DFT results

Compound	Symmetry	Case	expt.	Functional	V/N [Å³ per atom]
Pd₂Cu₃Zn₂	R3̄m	-	-	DFT (r2SCAN)	13
CsAuSe	Cmcm	-	volume 35.34 Å³/atom (diffraction)	hybrid DFT (HSE06)	38
PrAuGe	P63mc	-	-	DFT (PBE)	23
UCuP₂	I4/mmm	-	-	DFT (r2SCAN)	17
YMnPd	C2/m	-	-	DFT (r2SCAN)	21
C3H4Se2	P-1	-	-	r²SCAN+rVV10	14
MnGeO₄	Pnc2	-	-	DFT (r2SCAN)	9
Na₃Sc₃Te₂Se₄	R3m	-	-	DFT (r2SCAN)	25
ScNi₃B₂	P6₂22	-	-	DFT (r2SCAN)	10
Na₂CuMnF₆	P2₁/c	-	-	r²SCAN+U	12
YScPd	P6̄2m	-	-	DFT (r2SCAN)	23
RbY₃Te₅	P2₁/m	NM calculation	-	r²SCAN+rVV10	38
LiZnAl₄Sb₅	I4̄	-	-	DFT (r2SCAN)	27
cubic perovskite CsEuF₃	-	-	-	DFT (PBE)	23
half-Heusler ScNiSb	F4̄3m	-	-	r²SCAN+rVV10	19
Tl₃VSe₂S₂	Fmm2	-	-	r²SCAN+rVV10	28
Sr₂GdBiO₆	P2₁/c	-	-	DFT (r2SCAN)	15
CsCuZrS3	Cmcm	-	-	r²SCAN+rVV10	24
Hf₂Nb₃Co₅	R3̄m	-	-	DFT (r2SCAN)	15
K₆Ti₂S₉	P1	-	-	r²SCAN+rVV10	27
CsTaB2O6	Amm2	-	CsTaB2O6 (Pmn21): volume 14.41 Å³/atom (diffraction)	DFT (PBEsol)	15
SrIn₂As₂	P6₃/mmc	-	-	r²SCAN+rVV10	28
Pt₂In₃	P3̄m1	-	-	DFT (r2SCAN)	20
RbLuW₂O₈	Pbcn	-	-	r²SCANh	16
Ba₂MnTcO₆	Fm3̄m	-	-	r²SCAN+U	14
SmIr₂Ge₂	P4/nmm	-	-	DFT (r2SCAN)	18
CrRh₂O₆	P4₂/mnm	-	-	DFT (r2SCAN)	10
CaV₂F₆	Fddd	-	-	DFT (r2SCAN)	13
BaSrF₄	P4/mmm	-	-	DFT (r2SCAN)	18
K₃Au₃Sb₂	R3̄m	-	volume 29.83 Å³/atom (diffraction)	DFT (PBE)	32
Sn₂GeN₄	Fd3̄m	-	-	DFT (r2SCAN)	12
Cr₃ReB₂	Fdd2	NM calculation	-	DFT (r2SCAN)	10